{"compound": "NaHF₂", "space_group": "I4/mcm", "method": "r2SCAN meta-GGA", "volume [Å³/atom]": 9.5, "measured": "NaHF2 (R-3m): volume 11.98 Å³/atom (diffraction)"}
{"compound": "KTlTeSe4", "space_group": "Cm", "method": "HSE06 hybrid DFT", "theoretical minimum direct band gap [eV]": 1.50, "theoretical energy gap including spin-orbit interaction [eV]": 1.17, "theoretical minimum vertical band gap in the presence of SOC [eV]": 1.43}
{"compound": "RbBaPuBr₆", "space_group": "P3̄1c", "method": "r2SCAN+U", "avg. Bader charge (Rb) [e]": 0.88, "avg. Bader charge (Ba) [e]": 1.59, "avg. Bader charge (Pu) [e]": 1.96, "avg. Bader charge (Br) [e]": -0.74}
{"compound": "Mg8AuAl2", "space_group": "Immm", "method": "r2SCAN meta-GGA", "DOS at the Fermi level [per eV per atom]": 0.33}
{"compound": "RbNiTc2O8", "space_group": "C2/m", "method": "r2SCAN+U", "transport spin polarization [%]": -100}
{"compound": "MgNiAl3", "space_group": "P21/m", "method": "r2SCAN meta-GGA", "ε″ (interband, 0.5 eV)": 60, "ε″ (interband, 0.75 eV)": 55, "ε″ (interband, 1 eV)": 41, "ε″ (interband, 1.25 eV)": 38, "ε″ (interband, 1.5 eV)": 31, "ε″ (interband, 2 eV)": 26}
{"compound": "NiPd₂Pt₃", "space_group": "C2/c", "method": "r2SCAN meta-GGA", "DOS at the Fermi level [per eV per atom]": 1.08}
{"compound": "LiAgSc₂Se₄", "space_group": "P2/m", "method": "r2SCAN meta-GGA", "Sc–Se nearest-neighbor distance [Å]": 2.71, "Li–Se nearest-neighbor distance [Å]": 2.83, "Ag–Se nearest-neighbor distance [Å]": 2.85}
{"compound": "Ca₃Ta₃WN₈", "space_group": "R3̄m", "method": "r2SCAN meta-GGA", "shear modulus of elasticity [GPa]": 137, "E [GPa]": 332, "Poisson's coefficient ν": 0.21, "ρ_calc [g/cc]": 8.51, "modulus of hydrostatic compression [GPa]": 193, "A_U": 0.25}
{"compound": "Y₃RhAu₂In₃", "space_group": "P6̄2m", "method": "r2SCAN meta-GGA", "11 component of the elastic stiffness tensor in Voigt notation [GPa]": 152, "12 component of the elastic stiffness tensor in Voigt notation [GPa]": 69.6, "13 component of the elastic stiffness tensor in Voigt notation [GPa]": 81.2, "33 component of the elastic stiffness tensor in Voigt notation [GPa]": 116, "44 component of the elastic stiffness tensor in Voigt notation [GPa]": 58.3}
{"compound": "ScMgIn₂", "space_group": "P4/mmm", "method": "r2SCAN meta-GGA", "real part of the relative permittivity at 633 nm": -4.0, "ε_2 at 633 nm": 31}
{"compound": "Hf2TaIn", "space_group": "P4/mmm", "method": "r2SCAN meta-GGA", "colour parameter L*": 73, "color coordinate a*": 2, "CIE b*": -2, "C* value in CIELAB color space": 3}
{"compound": "K₂CrRh₂S₆", "space_group": "C2/m", "method": "r2SCAN meta-GGA", "μ_Cr [μB]": 2.73, "μ_Rh [μB]": -0.15}
{"compound": "CaNi₂In", "space_group": "Pmma", "method": "r2SCAN meta-GGA", "ε″ (interband, 3 eV)": 9.9, "ε″ (interband, 5 eV)": 5.5}
{"compound": "BaPbBr₄", "space_group": "P4/mmm", "method": "r2SCAN+rVV10", "hole eff. mass (ab plane) [m₀]": 1.0, "hole effective mass along the c axis [m₀]": 1.9}
{"compound": "Mg₂Au₄Al₃", "space_group": "Cmce", "method": "r2SCAN meta-GGA", "real part of the relative permittivity at 633 nm": -12, "ε_2 at 633 nm": 14}